Calculated properties

Compound & Space group & System & Functional & Result & experiment \\
\hline
Hf1 W1 & #221 & +1.6% (110) biaxial strain & GGA-PBEsol & lowest zone-centre optic mode frequency (negative when imaginary) 150.0 cm^-1 & - \\
calcite-type indium borate & - & -0.5% (0001) biaxial strain & GGA-PBEsol & lowest zone-centre optic mode frequency (negative when imaginary) 147.1 cm^-1; average high-frequency dielectric constant 3.677; orientationally averaged refractive index in the long-wavelength limit 1.917; birefringence (ne − no) -0.127 & unstrained InBO3 (R-3c): refractive index 1.8733 (at 643.8 nm, in the basal plane, minimum-deviation prism) \\
MgSnO3 & R-3 & on the lattice of MgTiO3 & GGA-PBE & lowest zone-centre optic mode frequency (negative when imaginary) 157.7 cm^-1 & - \\
Al7 As3 P1 Sb3 & #1 & - & PET-OMat-S+D3(BJ) (machine-learned potential) & lowest zone-centre optic mode frequency (negative when imaginary) 76.44 cm^-1 & - \\